Calculated properties

WSSe (P$\bar{6}$m2, #187), -2.4% biaxial strain in the (0001) plane by PET-MAD-S 1.6+D3(BJ) (machine-learned potential) (remark: without LO-TO splitting) => highest zone-center phonon frequency 426 cm-1; vs expt.: WSSe (Janus 2H-type monolayer, P3m1): highest zone-centre phonon 420 cm⁻¹ (monolayer, 298 K, Raman)
CsCl-type FeCo by GGA-PBEsol (remark: without LO-TO splitting) => highest zone-center phonon frequency 258 cm-1
NaIO$_{2}$Br$_{2}$ (Cmcm, #63) by SevenNet-0 (machine-learned potential) (remark: doubtful: it relaxed to a cell whose proportions differ from the given one's by over 8%; without LO-TO splitting) => highest zone-center phonon frequency 889 cm-1
InAg$_{3}$ (P$\bar{3}$m1, #164), +2.4% biaxial strain in the (0001) plane by PET-OMat-S (machine-learned potential) (remark: without LO-TO splitting) => highest zone-center phonon frequency 155 cm-1
rock salt tantalum carbide (Fm$\bar{3}$m, #225), -1.5% uniaxial strain along [001] by GGA-PBE (remark: without LO-TO splitting) => highest zone-center phonon frequency 599 cm-1
rutile TiO2 (P42/mnm), at 4.5 GPa by GGA-PBE (remark: without LO-TO splitting) => highest zone-center phonon frequency 794 cm-1; vs expt.: TiO2 (rutile, P42/mnm) at ambient pressure: highest zone-centre phonon 826 cm⁻¹ (B2g, highest Raman-active mode)
TeSe (P3$_{2}$21, #154), -1.6% biaxial strain in the (0001) plane by PET-OMat-S+D3(BJ) (machine-learned potential) (remark: without LO-TO splitting) => highest zone-center phonon frequency 181 cm-1
In2PAs (P-4m2), +1.2% biaxial strain in the (001) plane by GGA-PBEsol (remark: without LO-TO splitting) => highest zone-center phonon frequency 290 cm-1
AuAg8In2Sb (Amm2) by MACE-MPA-0 (machine-learned potential) (remark: without LO-TO splitting) => highest zone-center phonon frequency 132 cm-1
SrCl2 (Pnnm), on the lattice of CaCl2 by GGA-PBEsol (remark: without LO-TO splitting) => highest zone-center phonon frequency 261 cm-1
PdCaBr$_{6}$ (R$\bar{3}$, #148) by GGA-PBE (remark: without LO-TO splitting) => highest zone-center phonon frequency 227 cm-1
AgHf$_{2}$ (I4/mmm, #139), +1.5% biaxial strain in the (001) plane by GGA-PBEsol (remark: without LO-TO splitting) => highest zone-center phonon frequency 161 cm-1